Computed values

r²SCAN predicts that CsLuW2O8 (P-3m1) has a volume per atom of 21 A^3/atom. Measurements on CsLuW2O8 (P2/c) find a volume of 14.43 Å³/atom (diffraction).
r²SCAN predicts that Zn3V2O8 (Cmce) has a volume per atom of 11 A^3/atom.
r²SCAN predicts that Ti2Pt3AuAl14 intermetallic (I4mm) has a volume per atom of 17 A^3/atom.
r²SCAN predicts that NiPt4 intermetallic (R-3m) has a volume per atom of 15 A^3/atom.
r²SCAN predicts that hcp magnesium has a volume per atom of 22 A^3/atom. Measurements on it find a volume of 23.24 Å³/atom (diffraction).
r²SCAN predicts that MgCdTe2 (I-42d) has a volume per atom of 34 A^3/atom.
r²SCAN predicts that Mn9Fe11Ge12 (manganese iron germanide) (C2/m) has a volume per atom of 14 A^3/atom.
r²SCAN predicts that Rb2Nb7O18 (rubidium niobium oxide) (P-3m1) has a volume per atom of 15 A^3/atom.
r²SCANh predicts that Pb16PdZr3Ti12O48 (P4mm) has a volume per atom of 13 A^3/atom.
HSE predicts that Sr2Be2O3Te (R32) has a volume per atom of 19 A^3/atom.
r²SCAN gives Ag2Co2O7 (Fd-3m) a volume per atom of 10 A^3/atom.
r²SCAN gives Be2PoTe (I-42d) a volume per atom of 24 A^3/atom.